First-principles data

Ga2Al2BN5 (R3m) | r2SCAN-L | formation energy -0.91 eV per atom
Hf3S2Se3Te (P3m1), under biaxial strain of -2.4% in the (0001) plane | HSE06+D3(BJ) | density of states within about 0.2 eV of the Fermi level 0.139 states/eV per atom | energy relative to the unstrained cell 12.29 meV/atom | mean in-plane stress, positive in tension -3.323 GPa
MnCo4Cd2In (Pmmm), lattice fixed to that of MnCo4Al2In | GGA-PBEsol | lowest optical phonon at the zone centre (negative if imaginary) 56.24 cm⁻¹
MnFe2Si3 (Cmmm) | r²SCAN | formation energy -0.18 eV per atom
Sb3Se2 (R-3m) | BEEF-vdW (remark: without LO-TO splitting) | highest zone-center phonon frequency 174 cm⁻¹
Cu3AsS2Se2 (C2) | DFT-LDA (remark: doubtful: it includes the strain energy of another functional's geometry) | formation energy -0.21 eV per atom
Hf2ZrGeO8 (C222) | GGA-PBEsol | lowest optical phonon at the zone centre (negative if imaginary) 106.2 cm⁻¹ | mean electronic relative permittivity 4.331 | long-wavelength refractive index (mean over directions) 2.081
Pt2Cu3Al3 (P-62m) | HSE (remark: doubtful: it includes the strain energy of another functional's geometry) | formation energy -0.64 eV per atom
Ti6Mo2CuNi3 (I4mm) | r²SCAN | volume 14.3 Å³ per atom
Cr2FeAl (Pmmm), under biaxial strain of -2.4% in the (001) plane | PET-OMat-S (machine-learned potential) | lowest optical phonon at the zone centre (negative if imaginary) 132.7 cm⁻¹
HfPdAgAl (F-43m) | DFT-LDA | calculated band gap 0.00 eV
Mg3HgO4 (P-6m2) | SevenNet-0 (machine-learned potential) | bulk modulus 116 GPa
Pb6CdSTe6 (R3m), under biaxial strain of -1.5% in the (0001) plane | GGA-PBEsol | volume 30.8 Å³ per atom
HgSc2Se4 (P-42m) | DFT-LDA | lowest optical phonon at the zone centre (negative if imaginary) 17.99 cm⁻¹
RbKBi2F8 (C2/m) | r2SCAN+D3(BJ) (remark: doubtful) | mean electron effective mass 1.31 electron masses
SrZn2P2 (P-3m1) | HSE06@PBE | calculated smallest direct gap 1.777 eV [measured: smallest direct gap 1.89 eV (powder, diffuse reflectance)]
Zr6InAl (Pm-3) | r²SCAN | resistivity at 300 K 68.5 μΩ cm
TiZr4 (I4/m) | r2SCAN+SOC | density of states within about 0.2 eV of the Fermi level 1.393 states/eV per atom
KRb3Br2Cl2F4 (Amm2) | r2SCAN+D3(BJ)-ATM (remark: doubtful: it includes the strain energy of another functional's geometry) | energy of mixing from KRb3Cl4F4 and KRb3Br4F4 in the Amm2 structure -5.994 meV/atom
Ga5As4Sb (I-4m2) | WC (remark: doubtful: the gap is so narrow that the bands may be crossed or inverted) | calculated band gap 0.14 eV
Cr2WRh9 (P-3m1) | PET-OMat-S (machine-learned potential) (remark: without LO-TO splitting) | highest zone-center phonon frequency 247 cm⁻¹
MgLaAu2Zn2 (P-3m1) | SevenNet-0 (machine-learned potential) | shear modulus (Hill average) 14.80 GPa | Young's modulus (Hill average) 41.48 GPa | elastic constant C11 114.3 GPa | elastic constant C12 79.88 GPa | elastic constant C13 48.63 GPa | elastic constant C33 78.07 GPa
F (elemental fluorine) (Cmce), at p = 1 GPa | DD-r2SCANH | calculated band gap 12.52 eV
CoPt2Si6 (P-3m1) | GGA-PBEsol | resistivity at 300 K 13.5 μΩ cm